Computed values

According to r²SCANh, Ti2SrCaO6 in Pmm2 (under biaxial strain of -1% in the (001) plane) has a theoretical lowest direct bandgap of 3.873 eV. At the PBE+D3+SOC level, AlInCu2O4 in P-3m1 (under biaxial strain of +1.5% in the (10-10) plane) shows a theoretical band gap of 0.6 eV. At the PBE level, InN (indium(III) nitride) shows a mean atomic volume of 16 Å³/atom. Experimentally, it has a volume of 15.39 Å³/atom (diffraction). According to PBEsol, Al8MoCr in C2/m has a mean atomic volume of 15 Å³/atom. At the LDA level, NbP (niobium monophosphide) in I4_1md (+2% axial strain in the [001] direction) shows a mean atomic volume of 16 Å³/atom. At the PBEsol level, Ti5RuAl10 in P4mm shows a ΔHf of -0.4 eV/atom. According to PBEsol, Ga3As2Sb in Imm2 has a compression modulus of 61 GPa. According to LDA, Si2GeO6 in C222 (+2% biaxial strain in the (010) plane) has a mean atomic volume of 15 Å³/atom. At the PBE level, Ni3Y2LuSb3 in P3m1 (+1% axial strain in the [11-20] direction) shows an energy relative to the unstrained structure of 0.844 meV atom⁻¹ and a uniaxial stress (tension positive) of 1.333 GPa. At the PBEsol level, WTeO6 in P2_1/c shows a ΔHf of -1.6 eV/atom. According to revPBE, FeO (ferrous oxide) in I-4m2 (at 3 gigapascals) has a net spin moment of 0.0 Bohr magnetons per atom. According to LDA, SnZnSeTe in R3m has a lowest ω_opt(Γ) (< 0 if imaginary) of 45.81 cm⁻¹.